DFT results

At the r²SCAN level, NaLiTe in Pnma shows a calculated band gap of 3.14 eV.
According to GGA-PBEsol, BiCa₈As₃O₂ in No. 38 has a volume of 23.2 Å³/atom.
At the mBEEF level, neutral interstitial Ni in Cu₃Ni₃S₈ in No. 166 (28-atom supercell, referenced to the pure elements) (remark: doubtful: it includes the strain energy of another functional's geometry) shows a formation energy of 0.15 eV.
At the optB86b-vdW level, Se incorporated on the W sublattice in zinc tungsten oxide in No. 13 (on 1 of 4 sublattice sites) shows a calculated widest gap near the Fermi level of 2.136 eV and a calculated gap between filled and empty levels of 2.136 eV.
As measured, bulk LiIO3 (P63) has a band gap of 4.43 eV (experimental indirect gap at room temperature). According to SCAN, the (10-10) surface of LiIO3 in P63 (9.4 Å film) has a calculated band gap of 4.23 eV.
At the r²SCAN level, Co₅MnTi₄ in No. 123 shows a bulk modulus of 160 GPa.
At the GGA-PBEsol level, the (100) Ti₂Si surface in No. 140 (6.1 Å slab) shows a surface energy of 2.88 J/m2.
According to BLYP, the (110) Mo₁₃V₂ surface in No. 2 (8.3 Å slab) (remark: doubtful: it includes the strain energy of another functional's geometry) has a surface energy of 2.60 J/m2.
At the AM05 level, the (100) HfSbTe surface in No. 71 (3.8 Å slab) (remark: doubtful: it includes the strain energy of another functional's geometry) shows a surface energy of 0.92 J/m2.
At the r²SCAN level, Co incorporated on the Si sublattice (site 4 of 5) in carborundum in No. 156 (on 1 of 20 sublattice sites) shows a substitution energy of 3.86 eV.
According to HSE, Sb incorporated on the As sublattice (8-fold site) in Ca₆As₃O₂ in No. 69 (on 1 of 9 sublattice sites) (remark: doubtful: it includes the strain energy of another functional's geometry) has a substitution energy of 0.72 eV.
At the PET-MAD-S 1.6 (machine-learned potential) level, Au₃Pt in No. 187 shows a formation energy of 0.04 eV/atom.
According to r2SCAN+D3(BJ), a 2D sheet of Zr₄HfSe₁₀ in No. 12 (1 monolayer) has a hole mass (harmonic mean over directions) of 0.199 m_e.
According to HSE06+D3(BJ), a 2D sheet of RhPoAt in No. 12 (1 monolayer) has an ionization potential of 5.00 eV.
According to r²SCAN, Sc4BiTe2Se in I4/mmm has a volume of 24.8 Å³/atom.
According to GGA-PBEsol, Fe incorporated on the Nb sublattice in NbWS₄ in No. 187 (on 1 of 4 sublattice sites) has a density of states within about 0.4 eV of the Fermi level of 0.186 states/eV per atom.